Within PET-OMat-S (machine-learned potential), AuTm [#221] is found to have a volume per atom of 22.4 Å3/atom. In the lab, it shows a volume of 21.73 Å³/atom (diffraction).

ordered W0.5Mo0.5SeTe [#187] was studied in PBE+D3(BJ), where its volume per atom equals 21.9 Å3/atom.

ordered Mg0.5Cd0.5S [#160] was studied in PBEsol, where its volume per atom equals 23.6 Å3/atom.

CrScC2 [#194] was studied in BLYP, where its volume per atom equals 10.7 Å3/atom.

Within r2SCAN, Ba4TlCdSn2 [R-3m] is found to have a volume per atom of 38.2 Å3/atom.

ZnSnO2 [#8] (at a pressure of 12 GPa) was studied in PBEsol, where its volume per atom equals 12.8 Å3/atom.

Within MACE-MPA-0 (machine-learned potential), B2 caesium chloride (at a pressure of 0.5 GPa) is found to have a volume per atom of 36.0 Å3/atom. Experiment gives CsCl (Pm-3m) at ambient pressure a volume of 35.04 Å³/atom (diffraction).

Within GFN1-xTB (tight binding), titanium(II) sulfide [#187] (+2% [0001] uniaxial strain) is found to have a volume per atom of 15.7 Å3/atom. Experiment gives unstrained TiS (R-3m) a volume of 14.86 Å³/atom (diffraction).

CdY2Se4 [#227] (at a pressure of 1.5 GPa) was studied in PET-MAD-S 1.6 (machine-learned potential), where its volume per atom equals 28.1 Å3/atom.

Within PBEsol, SrLaScO4 [I4mm] is found to have a volume per atom of 14.4 Å3/atom.

Within PBE, AlYN2 [#156] is found to have a volume per atom of 14.5 Å3/atom.

As2Te [P4/nmm] was studied in LDA, where its volume per atom equals 24.3 Å3/atom.

Ga6PdNa [#123] was studied in PBE, where its volume per atom equals 19.9 Å3/atom.

antifluorite dimagnesium plumbide (at a pressure of 4.5 GPa) was studied in r2SCAN, where its volume per atom equals 24.2 Å3/atom. As measured, Mg2Pb (Fm-3m) at ambient pressure has a volume of 26.38 Å³/atom (293 K, diffraction).

AlMg4Sr [#187] was studied in LDA, where its volume per atom equals 24.7 Å3/atom.

nickel diarsenide [#225] (+1.5% [110] uniaxial strain) was studied in PBEsol, where its volume per atom equals 16.2 Å3/atom. Experimentally, unstrained NiAs2 (Pnnm) has a volume of 16.29 Å³/atom (diffraction).

ZrTi2Si2Ge [Cmmm] (+1.5% uniaxial strain along [100]) was studied in rSCAN, where its volume per atom equals 16.3 Å3/atom.

Within r2SCAN, Hg5Cd2Te7 [#160] is found to have a volume per atom of 35.5 Å3/atom.

cubic TaSrO3 was studied in PBE, where its volume per atom equals 13.4 Å3/atom.

Within PBEsol, AgK5Se3 [#189] is found to have a volume per atom of 35.7 Å3/atom.

Within WC, CrZrN2 [#164] (remark: not the ground state) is found to have a volume per atom of 10.5 Å3/atom.

ordered PtSi0.25Ge0.75 [#6] was studied in r2SCAN, where its volume per atom equals 16.1 Å3/atom.

Within PBE, NiIrGeSi [#6] (biaxially strained by -0.75% in the (001) plane) is found to have a volume per atom of 14.2 Å3/atom.

tetragonal tungstic oxide [#130] (biaxially strained by +2.4% in the (001) plane) was studied in r2SCAN, where its volume per atom equals 14.1 Å3/atom. Experiment gives unstrained WO3 (P4/ncc) a volume of 13.74 Å³/atom (diffraction).